DFT results

crystal & symmetry & system & measured & theory & remark & result \\
\hline
NaAsS2 & C2/c & (001) surface, 5.5 Å film & - & DFT-PBEsol & - & electron affinity χ 4.3 eV \\
GdIn & R$\bar{3}$m, no. 166 & - & - & mBEEF & - & density of states within about 0.4 eV of the Fermi energy 0.758 states/eV per atom; spin polarization P close to the Fermi level 17.69 %; max. atomic spin moment m$_s$ 7.029 Bohr magnetons \\
Ga$_2$Al$_4$P$_3$As$_3$ & P3m1, no. 156 & germanium replacing gallium (site 1 of 2), 1 in 8 & - & DFT-PBEsol & doubtful: the moment doesn't fit the electron count, so bands are partly filled on this k-mesh & total spin moment per cell 0.725 Bohr magnetons; max. atomic spin moment m$_s$ 0.085 Bohr magnetons \\
Ta4MoS3Se7 & Cm & I substituting for S (site 3 of 3), 1 in 9 & - & rev-vdW-DF2 & - & density of states within about 0.4 eV of the Fermi energy 0.533 states/eV per atom \\
TaNb3C4 & Pm-3m & W substituting for Ta, 1 in 4 & - & WC & - & density of states within about 0.4 eV of the Fermi energy 0.352 states/eV per atom \\
CoNiCu$_3$ & I4mm, no. 107 & (110) surface, 3.5 Å film & - & DFT (r2SCAN) & - & net spin moment 0.5 Bohr magnetons per atom \\
Ba7CaPb16 & Pm & - & - & DFT-PBEsol & - & calculated band gap 0.0 eV \\
AuBi$_2$As & R3m, no. 160 & tin replacing bismuth (site 1 of 2), 12.5% Sn & - & HSE03 & - & density of states within about 0.4 eV of the Fermi energy 0.409 states/eV per atom \\
Nb$_2$CN & Cmc2$_1$, no. 36 & neutral antisite carbon on the nitrogen sublattice, 32-atom cell & - & DFT-PBEsol & - & density of states within about 0.4 eV of the Fermi energy 0.553 states/eV per atom \\
antifluorite potassium hexabromorhenate & - & - & formation enthalpy = -1036 kJ/mol (solution thermochemistry) & DFT-PBEsol & not the ground state & enthalpy of formation -1.1 eV/atom \\
ordered FrAg$_2$CuTe$_{1.5}$S$_{0.5}$ & Cm, no. 8 & - & - & DFT (r2SCAN) & - & density 5.341 g cm⁻³; average nearest-neighbor distance ⟨d$_{NN}$⟩ 2.641 angstrom; unit cell dimension a 17.95 angstrom; unit cell dimension b 6.082 angstrom; lattice parameter c 9.513 angstrom; lattice parameter β (conventional cell) 121.8 deg \\
Ti$_3$ZnAl$_2$ & P4/mmm, no. 123 & - & - & vdW-DF2 & doubtful: it includes the strain energy of another functional's geometry & enthalpy of formation -0.3 eV/atom \\
ordered Ba$_{0.25}$Sr$_{0.75}$ZrO$_3$ & Pm, no. 6 & - & - & B3LYP & - & calculated largest energy gap near the Fermi level 5.433 eV; calculated occupied-unoccupied gap 5.433 eV \\
CaCO3 & P-1 & (001) surface, 6.2 Å film & CaCO3 (R-3c): surface energy = 0.23 J/m² (single crystal, solid-vapour) & DFT-PBEsol & - & surface energy γ 0.4 J/m2 \\
Sr$_2$PbGe$_2$ & Cmmm, no. 65 & (100) surface, 4.0 Å film & - & r²SCAN+rVV10 & doubtful & density of states within about 0.2 eV of the Fermi energy 0.796 states/eV per atom \\
Mg$_5$Cu & - & (10$\bar{1}$0) slab, about 9 Å thick ({11-20} on the underlying hexagonal axes), with In for the outermost Mg & - & optB88-vdW & - & calculated band gap 0.0 eV \\